Calculated properties

| Crystal | Symmetry | Case | Method | Result | expt. |
|---|---|---|---|---|---|
| trigonal RuFe2Ti3 | P-3m1 | - | r²SCAN | volume per atom 13.3 Å³ per atom | - |
| Hf3SnO8 | P-43m | - | GGA-PBEsol | static relative permittivity 34.5 | Hf3SnO8 (alloy, Pbcn): static permittivity = 13 (dielectric measurement) |
| Fe8Co2Ga | C2/m | - | r²SCAN | E_f -0.09 eV atom⁻¹ | - |
| KNbMo2Si6N12 | P-62m | - | r²SCAN | volume per atom 12.0 Å³ per atom | - |
| triclinic ordered Ga2Te1.5Se1.5 | P1 | - | r2SCAN+rVV10 | E_f -0.53 eV atom⁻¹ | - |
| half-Heusler NbIrGe | F-43m | temperature: 300 | Boltzmann equation in r2SCAN | r2SCAN direction-averaged lattice thermal conductivity κL at room temperature 32.4 W/(m K); r2SCAN BTE phonon thermal conductivity κph in the direction of poorest heat conduction at room temperature 32.38 W/(m K); κph anisotropy ratio (max/min, 300 K, r2SCAN-BTE) 1.00; mean relative spectral width of the phonon modes at room temperature from Boltzmann transport theory at the r²SCAN level 0.23 %; r2SCAN BTE coherent share of κ_lat at room temperature 0.39 % | - |
| tetragonal ordered GaSb0.5P0.5 | I-42d | - | r²SCAN | incompressibility 68 GPa | - |
| Li2BeSnTe4 | I-4 | gap: HSE06, wavelength: 248, period: 100, width: 30, height: 180 | r2SCAN+rVV10 with the gap of HSE06, with independent particles | Re(ñ) of the film at 248 nm 2.78; 248 nm k value of the film 1.58 | - |
| trigonal Ca2Na4O | P-3m1 | - | r²SCAN | volume per atom 29.7 Å³ per atom | - |
| Ba4Bi3TeO12 | R-3 | - | r2SCAN+rVV10 | optical transmission window width above the lowest-energy plasmon 0.29 eV; energy width of the hyperbolic regime 0.28 eV; chroma 9; CIELAB L* 48; a* (redness/greenness) -2; b* -8 | - |
| monoclinic BaSe2 | C2/c | temperature: 600, bands: hse06, carriers: electrons, doping: 19 | strained cells' stresses (r2SCAN+rVV10) | longitudinal (P-wave) modulus fed into AMSET 51 GPa | - |
| triclinic CuBF5 | P-1 | - | r2SCAN+U+rVV10, with HSE06's ε∞ | static relative permittivity 4.1 | - |
| MgPdSn | F-43m | (331) surface | GGA-PBEsol | surface energy σ 1.04 J/m^2 | - |
| Ti2SiTe2 | R-3m | - | optB86b-vdW | ρ_calc 5.71 g/cm3; E_hull (compound itself excluded from the hull) 116 meV per atom; density of states at the Fermi energy 0.44 per eV per atom | - |
| rhombohedral BiFeO3 | R3c | - | r2SCAN+U, under hydrostatic pressure | bulk modulus from hydrostatic compression 107 GPa | - |
| cubic ordered Cu2Cd0.5Zn0.5O4 | F-43m | - | r²SCAN | E_f -0.84 eV atom⁻¹ | - |